Computed values

According to PBE, neutral interstitial hydrogen in 2H-SiC (48-atom cell) has a net spin magnetic moment per cell of 1 Bohr magnetons and a maximum local spin moment of 0.378 Bohr magnetons.
According to PBE, AgNbO3 (R-3, rhombohedral) has an a of 5.390 Å, a cell parameter along the c axis of 16.60 Å, a mass per unit volume of 5.936 g/cm3, an average nearest-neighbor distance ⟨d_NN⟩ of 2.014 Å and a mean bond length at the Ag site for 6-fold coordination of 2.531 Å. Experiment gives AgNbO3 (perovskite type) a density of 6.782 g/cm³ (X-ray cell volume).
According to PET-OMat-S (machine-learned potential), MgGeSi2N4 (I-4) has a maximum phonon frequency at Γ (simulation cell) of 869.7 cm-1.
At the PBEsol level, FeCoB(110) (Fmmm, orthorhombic) (7.1 Å film) shows an average nearest-neighbor distance ⟨d_NN⟩ of 2.023 Å, a film thickness t from the outermost nuclear positions of 6.340 Å and a min. internuclear distance of 1.934 Å.
According to optB86b-vdW, Pt substituting for Cu in Au3Cu (Cmmm) (12.5% Pt) has a mean density of states in a window of roughly ±0.4 eV centred on E_F of 0.288 states/eV per atom.
At the rev-vdW-DF2 level, pyrite-type PdSb2(001) (6.5 Å film) (remark: doubtful) shows a mean density of states in a window of roughly ±0.2 eV centred on E_F of 0.270 states/eV per atom.
According to PBEsol, Mo2N(10-11) (R-3m, rhombohedral) (9.8 Å film) has a mean density of states in a window of roughly ±0.2 eV centred on E_F of 0.665 states/eV per atom.
According to optB88-vdW, Ti4TaNbRu6 (Amm2) (remark: doubtful: it includes the strain energy of another functional's geometry) has an E_f of -0.60 eV atom⁻¹.
According to HSE06@PBE, GaAl2SbAs2 (F222) has a calculated E_gap of 1.39 eV.
According to PBE0, a neutral F interstitial in Hf3TiO8 (I-42m) (24-atom cell) (remark: doubtful) has a calculated largest eigenvalue gap in the neighborhood of the Fermi level of 3.746 eV.
At the GFN1-xTB (tight binding) level, a neutral molybdenum-site vacancy in NbMoS4 (P-6m2, hexagonal) (24-atom cell) shows a mean density of states in a window of roughly ±0.4 eV centred on E_F of 0.788 states/eV per atom.
At the r2SCAN+D3(BJ) level, a 2D form of Sb2SeTe2 (R3m, rhombohedral) (1 layer) shows a cleavage energy E_cl of 0.36 J/m².
According to PBE, ZrTiN(100) (Pmn2_1, orthorhombic) (6.3 Å film) has a work function Φ of 3.03 eV.
At the r2SCAN level, NaAgGeS3 (P2_1, monoclinic) shows an E_f of -0.64 eV atom⁻¹.
At the PBEsol level, CuZn(10-10) (R-3m, rhombohedral) (4.5 Å film) (remark: doubtful) shows a mean density of states in a window of roughly ±0.2 eV centred on E_F of 0.367 states/eV per atom.
At the PBE level, the (11-20) surface of GaBSb2 (P3m1) (7.9 Å film) shows an E_vac − E_CBM of 4.18 eV.
At the PBEsol level, ordered Cd0.5Hg0.5Te(110) (Pmc2_1, orthorhombic) (11.9 Å film) shows a valence band maximum below the vacuum level of 5.06 eV.
According to PBE, the (10-10) surface of ZrGe (P63/mmc) (13.2 Å film) (remark: doubtful) has a mean density of states in a window of roughly ±0.2 eV centred on E_F of 0.284 states/eV per atom.
At the PBE level, a (110) surface slab of NiPd (about 8 Å thick ({100} on the underlying cubic axes), with Co for the outermost Ni) shows a work function Φ of 4.65 eV.
According to PBEsol, a germanium-on-aluminum substitution in AlBNP (P3m1, trigonal) (1 in 9) has a calculated largest eigenvalue gap in the neighborhood of the Fermi level of 0.695 eV and a calculated ε(lowest unoccupied) − ε(highest occupied) of 0.000 eV.
According to PET-OMat-S (machine-learned potential), a neutral sulfur-site vacancy (site 1 of 6) in CdZn5S6 (P3m1, trigonal) (36-atom cell, from the pure elements) has a formation energy of 3.67 eV.
At the rSCAN level, Si (Ia-3) shows a calculated E_gap of 0.00 eV. Experimentally, Si (Ia-3) has a band gap of 0.03 eV (far-infrared transmission).
According to PBEsol, GaAl3PSb2As (Pm, monoclinic) (remark: doubtful) has a static relative permittivity of 13.5.
According to PBE+D3(BJ), a sheet of PdPtAsI (R3m) (3 layers) has a cleavage energy E_cl of 0.79 J/m².
At the SevenNet-0 (machine-learned potential) level, Cu5NiO8 (R-3m, rhombohedral) shows a speed of sound (shear waves, polycrystal) of 1.898 km/s and a θ_D from elastic constants of 295.6 K.
At the PBEsol level, an iodine-on-selenium substitution in marcasite-type FeSe2 (1 in 16) shows an a of 4.787 Å, a lattice constant b of 5.730 Å, a cell parameter along the c axis of 3.569 Å, a ⟨d⟩ from the doped site to its 4 NNs of 2.520 Å and a relative variation of the volume per atom of 2.846 %.
At the SCAN level, a 2D form of 4H-GaSe (1 layer) shows a valence band maximum below the vacuum level of 6.12 eV. When GaSe (phase not stated) is measured, the ionisation energy is 5.4 eV.
At the PBE level, a magnesium-on-zinc substitution in zincite (ZnO) (5.56% Mg) shows an a of 3.287 Å, a cell parameter along the c axis of 5.298 Å, a ⟨d⟩ from the doped site to its 4 NNs of 1.986 Å and a relative variation of the volume per atom of -0.119 %.
At the HSE06 level, a sheet of BSb (Fmm2) (1 layer) shows an E_vac − E_CBM of 4.14 eV.
At the PBE level, the (11-20) surface of Ba2PCl (R-3m) (6.9 Å film) shows a valence band maximum below the vacuum level of 2.87 eV.
At the PW91 level, Al2BP3 (Pm, monoclinic) (remark: doubtful: it includes the strain energy of another functional's geometry) shows an E_f of -0.39 eV atom⁻¹.
According to PBE+D3(BJ), a neutral Li interstitial in TaWS2Se2 (P-6m2) (24-atom cell) has a mean density of states in a window of roughly ±0.4 eV centred on E_F of 0.327 states/eV per atom.